DFT results

| Crystal | Space group | System | Theory | Remark | Result | observed |
|---|---|---|---|---|---|---|
| Cr2WMoN4 | Cm | (100) plane strained biaxially by +2.4% | RPBE | - | DOS near E_F (about ±0.2 eV) 0.602 states/eV per atom | - |
| Sn2SeTe | - | 2D sheet, both in-plane lattice constants changed by +1% | PET-OMAD-S (machine-learned potential) | - | E_strained − E_unstrained 2.037 meV atom⁻¹; mean in-plane 2D stress (positive = tensile) 0.674 N/m | - |
| ZrTe5 | - | 2D sheet, both in-plane lattice constants changed by +2.25% | DFT-PBE | - | mean distance to the closest neighbouring atom 2.909 Å; distance between the outermost atomic planes 5.343 Å; smallest first-neighbour distance of zirconium 2.987 Å; largest Zr–ligand distance in the first coordination shell 3.025 Å | - |
| Fe2Co3Ni | Cm | (100) plane strained biaxially by +2.25% | RPBE | - | net magnetic moment μ 1.9 Bohr magnetons per atom | - |
| ScInN2 | P4/mmm | - | PW91 | doubtful | total (electronic + ionic) dielectric constant 74 | - |
| ZrSnS2Se2 | - | 2D sheet, uniaxially strained by +1% along a shortest lattice vector | DFT-PBEsol | doubtful | vacuum work function 6.1 eV | - |
| BiSbSeTe2 | R3m | - | hybrid DFT (HSE06) | - | theoretical band gap E_g 0.2 eV | - |
| SnGeSi10 | Cm | shear strain of +2.25% between the [001] and [010] directions | DFT-PBE | - | theoretical minimum direct band gap 0.474 eV | - |
| TaNbO5 | P21/m | +2.25% shear strain between [001] and [010] | DFT-PBEsol | - | E_strained − E_unstrained 0.442 meV atom⁻¹; shear stress τ 0.451 GPa | - |
| Al4PAs2Sb | Pm | +2.4% [001] uniaxial strain, lateral dimensions fixed | DFT-PBEsol | doubtful | hole effective mass (harmonic mean over directions) 0.370 mₑ | - |
| β-SiC | - | [001] axis strained uniaxially by -1.5% | DFT-PBE | without LO-TO splitting | highest optical phonon frequency at Γ 782 1/cm | unstrained SiC (3C (zinc blende), F-43m): highest zone-centre phonon = 797.5 cm⁻¹ (292 K, FTIR reflectance) |
| BaPbO2S | P4/mmm | pressurized to 10 GPa | DFT-PBE | - | atomic volume 18 Å^3/atom | - |
| CoNiSi2 | Pmn2_1 | (100) plane strained biaxially by -1% | DFT (LDA) | - | DOS near E_F (about ±0.2 eV) 0.347 states/eV per atom | - |
| WTa3Si2Ge2 | Pm | - | DFT (r2SCAN) | - | DOS near E_F (about ±0.2 eV) 0.409 states/eV per atom | - |
| ZrTe2 | P-3m1 | (0001) plane strained biaxially by +1.5% | DFT (LDA) | without LO-TO splitting | highest optical phonon frequency at Γ 217 1/cm | - |
| Mg2CdZn2Se5 | Imm2 | - | vdW-DF-C09 | - | atomic volume 26 Å^3/atom | - |
| 2H-SnS2 | P-3m1 | (0001) plane strained biaxially by +0.5% | vdW-DF-cx | - | E_strained − E_unstrained 0.494 meV atom⁻¹; avg. in-plane stress (+ = tension) 0.682 GPa | - |
| GaAl2PAs2 | Cm | (001) plane strained biaxially by -1.5% | DFT-PBEsol | - | hole effective mass (harmonic mean over directions) 0.227 mₑ; E_strained − E_unstrained 4.458 meV atom⁻¹; avg. in-plane stress (+ = tension) -2.118 GPa | - |
| SnSi4Ge5 | Cm | - | GFN1-xTB (tight binding) | - | hole effective mass (harmonic mean over directions) 0.164 mₑ | - |
| Cr5S8 | P-3m1 | pressurized to 2 GPa | r²SCAN+rVV10 | - | net magnetic moment μ 1.1 Bohr magnetons per atom | - |
| Al2PAs | P3m1 | - | CHGNet 0.3.0+D3(BJ) (machine-learned potential) | - | atomic volume 21 Å^3/atom | - |
| MgZnO2 | Pmma | (100) plane strained biaxially by -2% | DFT (LDA) | - | theoretical band gap E_g 1.7 eV | MgZnO2 (alloy, P63mc): band gap = 4.5 eV (film) |
| SbAl3P3As | Pmm2 | - | DFT (r2SCAN) | - | DOS near E_F (about ±0.2 eV) 0.188 states/eV per atom | - |
| WMo3S8 | Cm | [010] axis strained uniaxially by +2% | vdW-DF-cx | - | theoretical band gap E_g 0.8 eV | - |